Simulation summary

| formula | space group | theory | atomic volume [Å³ per atom] | measured |
|---|---|---|---|---|
| NiMoF6 | R-3 | r2SCAN+U | 12.9 | - |
| Ac2MgS4 | Pnma | HSE06 | 30.7 | - |
| SrMgBi2 | I4/mmm | r2SCAN+rVV10 | 31.5 | - |
| Gd2Mn2I | P-6m2 | r2SCAN+rVV10 | 25.0 | - |
| GeP (germanium phosphide) | Cmmm | r2SCAN+D4 | 17.9 | GeP (C2/m): volume = 20.75 Å³/atom (90 K, diffraction) |
| LiNb3O2N2 | P63/mmc | r²SCAN | 10.1 | - |
| Ba2Zr3F16 | P-1 | PBE0 | 20.7 | - |
| NaGeAsO5 | C2/c | GGA-PBEsol | 11.0 | - |